r2SCAN run on RbBa2IO6 [R-3] finished: shortest I–O bond length = 1.89 Å, shortest Rb–O bond length = 2.68 Å, shortest Ba–O bond length = 2.69 Å
r2SCAN run on Ca6NiAg2 [P21/c] finished: orbital-resolved DOS at EF for Ca 3d (eV⁻¹ per Ca atom) = 0.41, orbital-resolved DOS at EF for Ni 3d (eV⁻¹ per Ni atom) = 0.15, orbital-resolved DOS at EF for Ag 4d (eV⁻¹ per Ag atom) = 0.019
r2SCAN run on Sc4GaAsSe2 [P2/m] finished: average Bader volume of Sc = 11.6 Å³, average Bader volume of Ga = 29.7 Å³, average Bader volume of As = 30.1 Å³, average Bader volume of Se = 29.7 Å³
r²SCAN+rVV10 run on CsLiNpBr5 [P-1] finished: magnetic moment = 0.50 μB per atom
r²SCAN+U run on KBe2MoF8 [R-3] finished: μ_0M_s = 0.22 T
HSE06 run on CoRh2TeO8 [Cmmm] finished: theoretical electronic band gap = 0.00 eV
r2SCAN run on Ge2ON2 [Cc] finished: C11 = 175 GPa, C12 = 61.6 GPa, C13 = 58.6 GPa, C22 = 171 GPa, C23 = 71.0 GPa, C33 = 288 GPa
r2SCAN run on Na9CeSi4S12 [C2] finished: volume per atom = 21.9 A^3/atom
r2SCAN run on Fe2Co [P-3m1] finished: ε′(633 nm) = -0.59, imaginary part of the dielectric function at 633 nm = 21
r2SCAN run on Zr3Cu2Zn7 [R-3m] finished: modulus of elasticity in shear = 59.3 GPa, modulus of elasticity in tension = 153 GPa, Poisson ratio = 0.29, calculated density = 7.65 g cm⁻³, inverse volume compressibility = 122 GPa, elastic anisotropy index Aᵁ = 0.06
HSE06 run on AgZn3F8 [Cm] finished: theoretical electronic band gap = 2.35 eV
r2SCAN run on RuZn5 [Immm] finished: orbital-resolved DOS at EF for Ru 4d (eV⁻¹ per Ru atom) = 0.86, orbital-resolved DOS at EF for Zn 3d (eV⁻¹ per Zn atom) = 0.008
r²SCAN+U run on WP2O7 [P21] finished: average Bader volume of W = 11.3 Å³, average Bader volume of P = 2.8 Å³, average Bader volume of O = 16.2 Å³
r2SCAN run on TaFeIrPt [Pmmm] finished: average Bader volume of Ta = 12.1 Å³, average Bader volume of Fe = 10.7 Å³, average Bader volume of Ir = 17.7 Å³, average Bader volume of Pt = 17.8 Å³
r2SCAN run on Sc3ZrBi2 [P-4m2] finished: d ln M/d ln V = 2.68, inverse volume compressibility = 73.7 GPa
r2SCAN run on Pd12AlBi3 [P4/mmm] finished: interband part of Im ε(ω) at a photon energy of 0.5 eV = 34, interband part of Im ε(ω) at a photon energy of 0.75 eV = 33, interband part of Im ε(ω) at a photon energy of 1 eV = 44, interband part of Im ε(ω) at a photon energy of 1.25 eV = 37, interband part of Im ε(ω) at a photon energy of 1.5 eV = 37, interband part of Im ε(ω) at a photon energy of 2 eV = 36
r2SCAN run on Ba2Zn7Ga [P-4m2] finished: average Bader charge of Ba = 1.23 e, average Bader charge of Zn = -0.30 e, average Bader charge of Ga = -0.33 e
r2SCAN run on W2MoMnB4 [Pmm2] finished: product of resistivity and electron mean free path along the least favourable axis = 16.4 ×10⁻¹⁶ Ω m², degree of spin polarization of the current = -17 %
r2SCAN run on LaY2RhAl3Si2 [Amm2] finished: absorption cross section per unit volume of a small sphere in water from 400 to 700 nm = 11 μm²/μm³, absorption cross section per unit volume of a small sphere in water from 700 to 1350 nm = 3.7 μm²/μm³
r²SCAN+rVV10 run on CH5B9Br5Cs [P4/nmm] finished: n-type DOS effective mass = 1.3 m_e, effective conduction band density of states (300 K) = 3.6e+19 cm⁻³, gap to the next-higher conduction band = 0.61 eV, effective mass of holes = 1.7 m_e, hole DOS mass mdh = 3.5 m_e, valence band effective density of states Nv at 300 K = 1.6e+20 cm⁻³
r2SCAN run on ZrMn4Si2 [P42/mnm] finished: unscreened Drude plasma frequency ħω_p = 2.42 eV, smallest principal value of unscreened ħω_p = 2.31 eV, lowest plasmon energy = 18.02 eV, fraction of incident sunlight absorbed by an opaque specimen = 44 %, fraction of daylight transmitted by a 10-nm-thick film = 23 %, width of the hyperbolic region = 0.00 eV
r²SCAN+U+rVV10 run on TlCaCrCl6 [P-31c] finished: energy above the convex hull = 49 meV per atom, calculated density = 3.30 g cm⁻³, formation energy per atom including spin-orbit coupling = -1.754 eV per atom
r²SCAN + spin-orbit coupling run on ordered Cd0.8Zn0.2O [R3m] finished: r2SCAN band gap with spin-orbit coupling = 0.12 eV [expt.: Cd0.8Zn0.2O (alloy, Fm-3m): optical gap = 2.52 eV (film, Optical gap)]
r2SCAN run on AuHf3N2 [P63/mmc] finished: orbital-resolved DOS at EF for Au 5d (eV⁻¹ per Au atom) = 0.16, orbital-resolved DOS at EF for Hf 5d (eV⁻¹ per Hf atom) = 0.81, orbital-resolved DOS at EF for N 2p (eV⁻¹ per N atom) = 0.19
r2SCAN run on CaIrO3 [R-3c] finished: ε′(633 nm) = 8.1, imaginary part of the dielectric function at 633 nm = 2.4
r2SCAN run on Pd7InGe2 [I4/mmm] finished: average Bader volume of Pd = 17.3 Å³, average Bader volume of In = 15.0 Å³, average Bader volume of Ge = 12.8 Å³
r2SCAN run on Ca2NbIr3 [P63/mmc] finished: heat of formation = -0.58 eV per atom
r²SCAN+U run on Li2FeW2O8 [P-1] finished: hole effective mass mh* at 11° to the [01−1] axis = 26 m_e
r²SCAN+U+rVV10 run on NaCoCl3 [C2/c] finished: largest sphere-integrated spin magnetic moment = 2.58 μ_B, altermagnetic stabilisation energy, min E_other − min EAM = 0.0 meV per magnetic atom
r2SCAN run on Bi4MnFe3O12 [P1] finished: Curie transition temperature = 434 K, molecular-field ordering temperature = 717 K, paramagnetic Curie temperature θp = -687 K, spin-wave bandwidth = 107 meV
r²SCAN+rVV10 run on SrMgN [Cmcm] finished: wavelength of the reflectance dip = 640 nm, reflectivity at the bottom of the spectral dip = 3 %
r2SCAN run on Y4PdO7 [P-1] finished: energy above the convex hull = 20 meV per atom, E_coh = 6.68 eV per atom, calculated density = 5.95 g cm⁻³